Computed values

| crystal | symmetry | case | measured | theory | result |
|---|---|---|---|---|---|
| boron carbide | Cm, monoclinic | (010) slab | - | r2SCAN | E_vac − E_VBM 5.53 eV |
| LaAsTe | Pnma, orthorhombic | - | - | G0W0 from HSE06 with spin-orbit coupling | E_inv (G0W0, negative for inverted bands) 0.52 eV; G0W0 class margin 0.52 eV |
| ScZr3CN3 | Pm-3m | spin-orbit: if heavy | - | r2SCAN | electrical resistivity due to phonon scattering at 300 K in the direction of highest conductivity (r²SCAN plus any spin-orbit coupling correction) 12.96 micro-ohm cm; resistivity along the most resistive direction divided by that along the least resistive (r²SCAN, any spin-orbit correction included) 1.00; phonon-limited resistivity at 77 K from the Ziman formula (r2SCAN, including any spin-orbit correction) 0.73 micro-ohm cm; phonon-limited temperature coefficient of resistivity α (300 K) 0.482 % per K; Drude momentum relaxation time of electrons at 300 K in r2SCAN, with any spin-orbit coupling correction included 10.2 fs; plasma frequency (r2SCAN, with any SOC correction) 6.08 eV |
| YbOs3PtSb12 | R-3 | (01-12) surface | - | r2SCAN | surface energy 1.13 J m-2 |
| BaCu2Ge2O7 | Pnma | - | volume 13.83 Å³/atom (diffraction) | r2SCAN+U | cell volume per atom 13.9 A^3/atom |
| TaCoNiB2 | I-4m2, tetragonal | spin-orbit: if heavy | - | Eliashberg theory (on r2SCAN's linear response, with PBEsol's spin-orbit correction) | Tc from the isotropic Eliashberg equations using r2SCAN with any SOC correction applied 0.0 K; Tc (anisotropic Eliashberg, r2SCAN, any SOC correction included) 0.0 K; electron-phonon coupling constant λ 0.30; logarithmic average phonon frequency ω_log 27.1 meV; γ (r2SCAN, with SOC correction if any) 5.86 mJ/(mol K²); r2SCAN λ⟨ω²⟩ with spin-orbit correction where applied 492 meV² |
| KAcTe2 | Fd-3m, cubic | - | - | r2SCAN+rVV10 | heat of formation -1.76 eV per atom |
| Cu2AgSnP7 | P21/m, monoclinic | - | - | r2SCAN | magnetic moment per atom 0.00 Bohr magnetons per atom |